DFT results

Al3P2As (P3m1, no. 156), +0.75% biaxial strain in the (0001) plane / PET-OMat-S (machine-learned potential) / atomic volume: 22.0 A^3/atom
D019 Fe3Sn (P63/mmc), +1% uniaxial strain along [1-100], other dimensions held / r2SCAN meta-GGA / magnetization M: 2.00 μ_B/atom [measured: unstrained Fe3Sn (P63/mmc): saturation moment per atom 1.7 μB (single crystal, 2 K, SQUID magnetometry)]
TiPtNiZn intermetallic (I-4m2, no. 119) / vdW-DF / enthalpy of formation: -0.65 eV/atom
Bi2Ti4Sb5As (Amm2, no. 38), +2.4% biaxial strain in the (010) plane / r2SCAN+D3(BJ)-ATM / theoretical energy band gap: 0.00 eV